Simulation summary

O24S2Se4Sn3 in P-1, #2 | G0W0 with spin-orbit coupling | calculated band gap Eg: 5.67 eV
chromic arsenate in Cmcm, #63 | HSE06 | calculated band gap Eg: 3.96 eV
honeycomb lithium iridate | HSE06 | calculated band gap Eg: 1.52 eV [experiment: band gap = 0.34 eV (optical conductivity onset)]
Al2Ga2Ti in Cmcm, #63 | r²SCAN | calculated band gap Eg: 0.00 eV
GaKO4Ti in I-4, #82 | r²SCAN | calculated band gap Eg: 5.01 eV
BeBr6Pt in Cm, #8 | HSE06 | calculated band gap Eg: 1.38 eV
2H-AlAuO2 in P6_3/mmc, #194 | HSE06 | calculated band gap Eg: 1.78 eV
Ba2FO3Y in P4/nmm, #129 | DD-r2SCANH with spin-orbit coupling | calculated band gap Eg: 6.20 eV
BaSrHf2O6 in P4/mmm | HSE06 | calculated band gap Eg: 5.26 eV
Ti4Cd3ZnB7 in Cmcm | r²SCAN | calculated band gap Eg: 0.00 eV
HfMgTe3 in R-3, #148 | HSE06 | calculated band gap Eg: 1.03 eV
LiO2Ta in P6_3/mmc, #194 | HSEsol | calculated band gap Eg: 2.73 eV